## C₁₄H₂₀CuF₁₂N₂O₂ [P2/c], under 1.5 GPa pressure
SevenNet-l3i5+D3(BJ) (machine-learned potential) results
mean atomic volume: 8 Å³ per atom
experiment: C14H20CuF12N2O2 (P2/c) at ambient pressure: volume 10.31 Å³/atom (295 K, diffraction)

## PbHgTe2 [C2/m], R-3m order
DFT (r2SCAN) results
mean atomic volume: 32 Å³ per atom